DFT-PBE run on cubic K₃TeF (Pm3̄m, #221), +2.4% equibiaxial strain in (001) finished: hole effective mass (harmonic mean over directions) = 0.677 mₑ
WC run on NiAs-type MnTe, +2.4% biaxial strain in (0001), no Poisson relaxation finished: maximum site-projected spin moment = 4.153 Bohr magnetons [measured: unstrained MnTe (NiAs type, P63/mmc): ordered moment 5 μB (for Mn)]
PBE0 run on trigonal ordered Si₀.₁₂₅Ge₀.₈₇₅ (P3m1, #156) finished: calculated E_g (direct) = 1.430 eV
DFT-PBE run on orthorhombic LaLuAl₂O₆ (Imm2, #44) finished: enthalpy of formation = -3.27 eV/atom
MACE-MPA-0 (machine-learned potential) run on Sc3AlO6 (R3) finished: volume per atom = 11.1 Å3/atom
PET-OMat-S (machine-learned potential) run on tetragonal Fe₉Ga₂Al (I4/mmm, #139) finished: elastic modulus C44 = 125.0 GPa
DFT-PBE run on rhombohedral ordered Hf₀.₂Zr₀.₈O₂ (R3̄m, #166) (remark: doubtful: it includes the strain energy of another functional's geometry) finished: enthalpy of formation = -3.40 eV/atom
HSE06@PBE run on wurtzite BN, -0.8% equibiaxial strain in (112̄0) finished: calculated E_g (direct) = 10.02 eV [measured: BN (hexagonal (layered), P63/mmc): smallest direct gap 6.42 eV (film, 300 K, photocurrent excitation spectroscopy)]
DFT-PBEsol run on monoclinic Ba₂LaNbO₆ (C2/m, #12), -2% equibiaxial strain in (001) finished: a = 10.25 angstrom, cell parameter along the b axis = 5.927 angstrom, c-axis length = 6.179 angstrom, density = 6.420 g/cm³, nearest-neighbor distance averaged over all atoms = 2.171 angstrom, shortest O–X distance (X in the first shell) = 1.988 angstrom
DFT-PBEsol run on Co3NiSi4 (R3), -1.5% biaxial strain in the (0001) plane finished: density of states within about 0.2 eV of the Fermi energy = 0.406 states/eV per atom
SevenNet-0 (machine-learned potential) run on hexagonal Na₂GaBC₂ (P6̄m2, #187) finished: K_0 = 83 GPa
HSE06@PBE run on tetragonal ordered Hf₀.₅Zr₀.₅GeO₄ (I4̄, #82), -1.5% equibiaxial strain in (001) finished: calculated band gap = 6.07 eV
rigid-ion Morse (force field) run on monoclinic Sc₂O₃ (C2/m, #12) finished: volume per atom = 12.2 Å3/atom [measured: Sc2O3 (Ia-3): volume 11.96 Å³/atom (diffraction)]
DFT-PBE run on γ-Ag₃SI finished: volume per atom = 24.1 Å3/atom [measured: volume 23.27 Å³/atom (diffraction)]
SevenNet-0 (machine-learned potential) run on orthorhombic LiTaO₃ (Pnma, #62) finished: volume per atom = 10.9 Å3/atom [measured: LiTaO3 (R3c): volume 10.57 Å³/atom (293 K, diffraction)]
DFT (LDA) run on trigonal W₂Sn₃S₅Se₅ (P3m1, #156) finished: density of states within about 0.4 eV of the Fermi energy = 0.306 states/eV per atom